Simulation summary

C15 ZrMn<sub>2</sub> (space group #227) by DFT-PBE -> formation energy -0.22 eV per atom [measured: ZrMn2 (P63/mmc): formation enthalpy -74.1 kJ/mol (powder, high-temperature direct synthesis calorimetry)]
tetragonal Pb<sub>2</sub>CrMoO<sub>8</sub> (space group #119), same cell size and shape as Ca<sub>2</sub>CrMoO<sub>8</sub> by MS2 (remark: doubtful) -> calculated band gap 1.04 eV
SnP (space group Fm-3m), on the lattice of SnAs by DFT-PBEsol -> bulk modulus 49 GPa
tetragonal Ni<sub>9</sub>Al<sub>3</sub>C (space group #123) by MACE-MPA-0 (machine-learned potential) -> volume 11.1 Å³ per atom
CuAu-ordered GaAlN2 (space group P-4m2) by SevenNet-l3i5 (machine-learned potential) (remark: without LO-TO splitting) -> highest zone-center phonon frequency 703 cm⁻¹
orthorhombic ordered PbZr<sub>0.5</sub>Ti<sub>0.5</sub>O<sub>3</sub> (space group #25), (010) plane strained biaxially by +2.4% by r2SCAN+rVV10 -> calculated band gap 2.78 eV
tetragonal MnFeCo<sub>3</sub>Ni<sub>3</sub> (space group #99), -1% strain applied along the [110] axis by DFT-PBEsol -> volume 10.5 Å³ per atom
monoclinic GaAl<sub>4</sub>BN<sub>6</sub> (space group #8), at 6 GPa by DFT-PBE -> volume 9.8 Å³ per atom
TiVC2 (space group R-3m) by WC -> volume 9.4 Å³ per atom
monoclinic LiNbO<sub>3</sub> (space group #12) by DFT-PBE (remark: doubtful: it includes the strain energy of another functional's geometry) -> formation energy -2.55 eV per atom [measured: LiNbO3 (R3c): formation enthalpy -1338 kJ/mol, or -2.774 eV/atom]
tetragonal NbMoRu<sub>6</sub> (space group #123), (001) plane strained biaxially by +1% by rev-vdW-DF2 -> volume 14.4 Å³ per atom
monoclinic Fe<sub>2</sub>Co<sub>3</sub>PtNi<sub>6</sub> (space group #6), (010)-plane biaxial strain: +2%, cell clamped out of plane by optB88-vdW -> net magnetic moment 1.20 μB per atom